Simulation summary

With PBE, we obtain for TaMo2 (Fmmm) a volume of 16.5 Å³ per atom.
Calculations on CaCu5-type Cu5La with PBEsol yield a volume of 15.1 Å³ per atom.
Calculations on orthorhombic PbTiCSn (Pmm2) (external pressure of 3 GPa) with LDA yield a volume of 20.4 Å³ per atom.
Calculations on tetragonal ordered Mg0.5Zn0.5O (P-4m2) with PET-OMAD-S (machine-learned potential) yield a volume of 11.9 Å³ per atom.
Calculations on monoclinic CrNaP2S7 (C2) (-1.2% isotropic strain within the (001) plane) with PBE yield a volume of 24.5 Å³ per atom.
Calculations on orthorhombic ZnHg2MgO4 (Pmmm) (external pressure of 3 GPa) with PET-MAD-S 1.6 (machine-learned potential) yield a volume of 12.2 Å³ per atom.
Calculations on trigonal WNbTe4 (P-3m1) with rev-vdW-DF2 yield a volume of 26.1 Å³ per atom.
Calculations on rock-salt zinc oxide (+4.5% isotropic strain within the (001) plane) with PET-OMAD-S (machine-learned potential) yield a volume of 10.1 Å³ per atom. As measured, unstrained ZnO (P63mc) has a volume of 11.90 Å³/atom (293 K, diffraction).